At the vdW-DF level, nickel tungstate (NiWO$_{4}$) (P2/c) (FM) shows a maximum spin magnetic moment on a single atom of 1.581 μB. In the lab, NiWO4 (P2/c) shows an ordered moment of 2.25 μB (single crystal, for Ni, single-crystal neutron diffraction).
At the DFT (PBE) level, CaMnBi2 (I-4m2) (+4.5% uniaxial strain along [100], other dimensions held) shows a maximum spin magnetic moment on a single atom of 4.041 μB. In the lab, unstrained CaMnBi2 (P4/nmm) shows an ordered moment of 3.68 μB (single crystal, for Mn, 50 K, single-crystal neutron diffraction).